At the GGA-PBEsol level, SrCa5Ge2O2 [I4/mmm, no. 139] shows a Hill-averaged shear modulus GH of 50.77 GPa, a VRH-averaged elastic modulus E of 119.1 GPa, a maximum phonon frequency at Γ (simulation cell) of 399.0 cm⁻¹, a ν_VRH of 0.173, a longitudinal acoustic velocity (polycrystalline average) of 5.928 km/s and a S-wave velocity of the polycrystalline material of 3.727 km/s.
According to HSE06, Y2Ag [I4/mcm] has a density of states N(E) averaged over approximately EF ± 0.2 eV of 1.297 states/eV per atom.
At the LDA level, SrCaBiSbO6 [R3] (remark: doubtful) shows a harmonic average of the effective mass of holes over crystal directions of 1.458 mₑ.
At the GGA-PBEsol level, In4S4TeSe [Imm2] shows a softest optical mode frequency at q = 0 (negative if unstable) of 32.75 cm⁻¹, a mean electronic dielectric constant ε∞ of 5.631 and a long-wavelength index of refraction (isotropic average) of 2.373.
According to GGA-PBEsol, TiPd4 [I4/m, no. 87] has a mean atomic volume of 15 A^3/atom.
According to GGA-PBEsol, Al4CO4 [Cmc2_1, no. 36] (+1.5% uniaxial strain along [001]) has a mean atomic volume of 13 A^3/atom. When unstrained Al4CO4 (Cmc21) is measured, the volume is 12.46 Å³/atom (diffraction).
At the GGA-PBEsol level, TiNiSi4 [R-3m, no. 166] (+1.5% uniaxial strain along [11-20], other dimensions held) (remark: without LO-TO splitting) shows a maximum zone-center phonon frequency (no LO-TO splitting) of 412 cm⁻¹.
At the r²SCAN level, Al3As2Sb [P3m1] shows a harmonic average of the effective mass of holes over crystal directions of 0.256 mₑ.
According to M05-2X, TaGaSeCl4 [C2, no. 5] (-1% uniaxial strain along [100]) has a calculated direct band gap of 4.958 eV.
At the r²SCAN level, MnAgZnIn [P4mm, no. 99] (-0.75% uniaxial strain along [110]) shows a mean atomic volume of 17 A^3/atom.
According to GGA-PBEsol, RhPt3Zn4 [P4/mmm, no. 123] (+4.5% shear strain between [100] and [001]) has a density of states N(E) averaged over approximately EF ± 0.2 eV of 0.213 states/eV per atom, a strain energy Es of 9.624 meV/atom and a shear stress of 4.967 GPa.
According to HSE12s, LaMg2Ag4 [I4/mmm, no. 139] has a calculated energy gap of 0.0 eV.
At the r²SCAN level, LaRuRh2B [P4/mmm, no. 123] (on the lattice of ScRuRh2B) shows a ρλ product along [001] of 8.335 10⁻¹⁶ Ω m².
According to PET-OMat-S (machine-learned potential), Li2InGaTe4 [I-4, no. 82] has a softest optical mode frequency at q = 0 (negative if unstable) of 44.73 cm⁻¹.
At the GW (G0W0 from r2SCAN) level, KRb4CuO2Se [P4/mmm, no. 123] shows a calculated direct band gap of 2.246 eV.
According to GGA-PBEsol, Pt2Zn2Si [P-3m1, no. 164] has an in-plane ρ0 × λ (⊥ c) of 9.985 10⁻¹⁶ Ω m², a ρλ product along [001] of 14.65 10⁻¹⁶ Ω m², a ν_VRH of 0.372, a longitudinal acoustic velocity (polycrystalline average) of 4.416 km/s, a S-wave velocity of the polycrystalline material of 1.990 km/s and a Debye temperature from elastic constants of 268.5 K.